- MgZn2-type Fe2Sc, no spin: PBEsol (remark: doubtful) lattice constant c 7.954 Å; vs measured: Fe2Sc (C14 MgZn2 type, P63/mmc): a = 4.953, c = 8.093 Å (polycrystal, X-ray diffraction)
- ZrHfSi2O8 (I-4m2), +1.2% uniaxial strain along [100]: PBE lattice constant c 5.997 Å, density 5.622 g/cm³, mean distance to the nearest neighbour 1.724 Å, shortest distance from Zr to its first shell of neighbours 2.145 Å, longest distance from Zr to its first shell of neighbours 2.286 Å, mean transverse strain -0.199 %
- defect chalcopyrite ZnGa2S4 (I-4), -0.5% uniaxial strain along [100]: r2SCAN lattice constant c 10.41 Å, density 3.788 g/cm³, mean distance to the nearest neighbour 2.292 Å, shortest distance from Ga to its first shell of neighbours 2.283 Å, longest distance from Ga to its first shell of neighbours 2.287 Å, mean transverse strain 0.160 %; vs measured: unstrained ZnGa2S4 (defect chalcopyrite, I-4): a = 5.274, c = 10.44 Å (298 K, structure assignment uncertain), density = 3.8 g/cm³ (structure uncertain)
- Ga2CS (P3m1): PBEsol lattice constant c 6.135 Å, density 4.686 g/cm³
- ordered Cd0.5Zn0.5O (P-4m2), +1.5% uniaxial strain along [100]: PBEsol lattice constant c 4.838 Å, density 6.248 g/cm³, mean distance to the nearest neighbour 2.038 Å, shortest distance from Cd to its first shell of neighbours 2.189 Å, longest distance from Cd to its first shell of neighbours 2.191 Å, mean transverse strain -0.571 %
- ordered Ge0.5Si0.5O2 (P-421m), -2.4% biaxial strain in the (100) plane: PBEsol lattice constant c 5.462 Å, density 5.362 g/cm³, mean distance to the nearest neighbour 1.779 Å, shortest distance from Si to its first shell of neighbours 1.762 Å, longest distance from Si to its first shell of neighbours 1.848 Å, strain normal to the (100) plane 2.596 %
- Cu2CaSrSe4 (P4/mmm), -1.5% biaxial strain in the (100) plane: PBE lattice constant c 8.039 Å, density 4.948 g/cm³, mean distance to the nearest neighbour 2.625 Å, shortest distance from Ca to its first shell of neighbours 3.077 Å, longest distance from Ca to its first shell of neighbours 3.135 Å, strain normal to the (100) plane 0.857 %
- PtPdTe2 (Pmmm), -1.5% uniaxial strain along [001]: PBEsol (remark: doubtful) lattice constant c 6.670 Å
- AgNaHI (P4mm): PBE (remark: doubtful) lattice constant c 5.845 Å
- Au4V (I4/m), +1.2% biaxial strain in the (110) plane: PBE lattice constant c 4.092 Å, density 16.07 g/cm³, mean distance to the nearest neighbour 2.855 Å, shortest distance from V to its first shell of neighbours 2.868 Å, longest distance from V to its first shell of neighbours 2.931 Å, strain normal to the (110) plane -1.428 %; vs measured: unstrained Au4V (Ni4Mo type, I4/m): c = 3.98 Å (ordered, body-centred tetragonal cell)
- Ga2InAlS6 (R3), +3% uniaxial strain along [11-20]: LDA lattice constant c 16.54 Å, density 4.246 g/cm³, mean distance to the nearest neighbour 2.389 Å, shortest distance from In to its first shell of neighbours 2.499 Å, longest distance from In to its first shell of neighbours 2.726 Å, mean transverse strain -0.944 %
- Zn2NF (P-4m2), at 5 GPa: PBEsol (remark: doubtful) lattice constant c 5.361 Å, mean distance to the nearest neighbour 1.977 Å
- SnZrBa2O6 (P4/mmm), +1.5% biaxial strain in the (100) plane: PBEsol lattice constant c 8.403 Å, density 6.539 g/cm³, mean distance to the nearest neighbour 2.255 Å, shortest distance from O to its first shell of neighbours 2.070 Å, longest distance from O to its first shell of neighbours 2.119 Å, strain normal to the (100) plane -0.807 %
- calcite-type GaBO3, +2% biaxial strain in the (10-10) plane: r2SCAN lattice constant c 14.48 Å, density 4.845 g/cm³, mean distance to the nearest neighbour 1.501 Å, shortest distance from Ga to its first shell of neighbours 1.989 Å, longest distance from Ga to its first shell of neighbours 2.046 Å, strain normal to the (10-10) plane -1.168 %; vs measured: unstrained GaBO3 (R-3c): a = 4.566, c = 14.176 Å (single crystal, 100 K, single-crystal X-ray diffraction)
- Ta2HfC3 (I4/mmm), +1.6% uniaxial strain along [100]: PBEsol lattice constant c 13.43 Å, density 13.97 g/cm³, mean distance to the nearest neighbour 2.226 Å, shortest distance from Hf to its first shell of neighbours 2.258 Å, longest distance from Hf to its first shell of neighbours 2.267 Å, mean transverse strain -0.392 %
- MnCuRbS2 (I-4m2), -0.5% biaxial strain in the (100) plane: PBEsol lattice constant c 13.36 Å, density 4.445 g/cm³, mean distance to the nearest neighbour 2.559 Å, shortest distance from Cu to its first shell of neighbours 2.351 Å, longest distance from Cu to its first shell of neighbours 2.356 Å, strain normal to the (100) plane 0.232 %
- Mg2AsI (P3m1), -0.75% biaxial strain in the (10-10) plane: PBEsol lattice constant c 7.126 Å, density 3.987 g/cm³, mean distance to the nearest neighbour 2.681 Å, shortest distance from I to its first shell of neighbours 2.814 Å, longest distance from I to its first shell of neighbours 3.071 Å, strain normal to the (10-10) plane 0.422 %
- Zn5S3Te2 (R3m), -1% uniaxial strain along [11-20]: PBEsol lattice constant c 49.05 Å, density 5.026 g/cm³, mean distance to the nearest neighbour 2.391 Å, shortest distance from Zn to its first shell of neighbours 2.299 Å, longest distance from Zn to its first shell of neighbours 2.622 Å, mean transverse strain 0.285 %
- Mo4ZrRuN6 (P3m1), -2% uniaxial strain along [1-100]: PBE lattice constant c 17.11 Å, density 8.870 g/cm³, mean distance to the nearest neighbour 2.148 Å, shortest distance from Ru to its first shell of neighbours 2.081 Å, longest distance from Ru to its first shell of neighbours 2.248 Å, mean transverse strain 0.551 %
- GeSi6C7 (R3m), +1% uniaxial strain along [11-20]: PBE lattice constant c 53.52 Å, density 3.567 g/cm³, mean distance to the nearest neighbour 1.902 Å, shortest distance from C to its first shell of neighbours 1.884 Å, longest distance from C to its first shell of neighbours 2.004 Å, mean transverse strain -0.146 %
- wurtzite MgTe (P63mc), +4.5% biaxial strain in the (10-10) plane: PBEsol lattice constant c 7.747 Å, density 3.625 g/cm³, mean distance to the nearest neighbour 2.802 Å, shortest distance from Te to its first shell of neighbours 2.802 Å, longest distance from Te to its first shell of neighbours 2.860 Å, strain normal to the (10-10) plane -4.626 %; vs measured: unstrained MgTe (P63mc): a = 4.54, c = 7.395 Å; unstrained MgTe (wurtzite, P63mc): density = 3.85 g/cm³
- ordered AlAs0.5Sb0.5 (R3m), +0.8% biaxial strain in the (10-10) plane: PBE lattice constant c 20.94 Å, density 3.836 g/cm³, mean distance to the nearest neighbour 2.550 Å, shortest distance from Sb to its first shell of neighbours 2.641 Å, longest distance from Sb to its first shell of neighbours 2.706 Å, strain normal to the (10-10) plane -0.506 %
- CoRh (R-3m), -1% biaxial strain in the (11-20) plane: PBEsol lattice constant c 24.65 Å, density 11.21 g/cm³, mean distance to the nearest neighbour 2.466 Å, shortest distance from Co to its first shell of neighbours 2.390 Å, longest distance from Co to its first shell of neighbours 2.618 Å, strain normal to the (11-20) plane 0.668 %
- Ba3SnTi2O9 (P4/mmm), -0.5% biaxial strain in the (100) plane: PBE lattice constant c 12.13 Å, density 6.352 g/cm³, mean distance to the nearest neighbour 2.172 Å, shortest distance from Sn to its first shell of neighbours 2.029 Å, longest distance from Sn to its first shell of neighbours 2.122 Å, strain normal to the (100) plane 0.356 %